Simulation summary

formula & space group & method & average volume per atom [Å^3/atom] & experiment \\
\hline
Ba8PdAu4 & R-3m & DFT (r2SCAN) & 44.8 & - \\
La$_{2}$Y$_{2}$Rh$_{3}$ & I2$_{1}$3 & DFT (r2SCAN) & 24.3 & - \\
KHAs$_{2}$O$_{6}$ & P2$_{1}$/c & DFT (r2SCAN) & 13.4 & volume = 13.29 Å³/atom (293 K, diffraction) \\
La$_{4}$Mg$_{3}$Al & R$\bar{3}$m & DFT (r2SCAN) & 30.3 & - \\
C12H6N4 & C2/c & r2SCAN+rVV10 & 10.6 & volume = 11.37 Å³/atom (293 K, diffraction) \\
Li$_{4}$Np$_{3}$S$_{8}$ & R$\bar{3}$m & DFT (r2SCAN) & 23.2 & - \\
LaGa2Ge & P4/mmm & DFT (r2SCAN) & 22.0 & - \\
KNbOBr$_{2}$Cl$_{2}$ & C2 & r2SCAN+rVV10 & 25.5 & - \\
SrLaON & Pbcm & DFT (r2SCAN) & 21.0 & - \\
La4Ni3Ag & Pmm2 & DFT (r2SCAN) & 24.2 & - \\
Na$_{2}$TcCl$_{2}$F$_{4}$ & C2/m & DFT (r2SCAN) & 17.6 & - \\
Mn$_{2}$Pd$_{3}$Au$_{2}$ & C2/m & DFT (r2SCAN) & 15.7 & - \\